DFT results

compound & space group & experiment & theory & E_form [eV/atom] \\
\hline
mullite-type Bi2Ga4O9 & - & - & RPBE & -1.48 \\
EuZn2P2 & P-3m1 & - & HSEsol & -0.83 \\
tetragonal zircon bismuth orthovanadate & I41/amd & - & r²SCAN+D3 & -2.12 \\
D022 TaPd3 & - & formation enthalpy -144.4 kJ/mol (direct synthesis calorimetry at 1473 K) & PET-OMat (a learned potential that was trained on PBE), at its own relaxed structure and not DFT's & -0.48 \\
CoSn-type RhPb & - & formation enthalpy -33 kJ/mol, or -0.171 eV/atom (high-temperature direct synthesis calorimetry) & r²SCAN & -0.14 \\
α-dimanganese trioxide & Pbca & formation enthalpy -958 kJ/mol (orthorhombic) & rev-vdW-DF2 & -1.78 \\
Cu2Sb & P4/nmm & formation enthalpy -12 kJ/mol (thermochemical compilation) & r²SCAN0 & -0.05 \\
A15 Nb3Pb & - & formation enthalpy -41.6 kJ/mol (high-temperature direct synthesis calorimetry) & r²SCAN+rVV10, corrected for spin-orbit coupling & 0.00 \\
orthorhombic Sr2SnS3F2 & Pnma & - & HSE06 & -2.30 \\
hexagonal Mn3Ge & - & - & BLYP & 0.04 \\
defect chalcopyrite mercury indium selenide & - & - & rev-vdW-DF2 & -0.42 \\
delafossite palladium cobalt oxide & - & - & vdW-DF-cx & -0.95 \\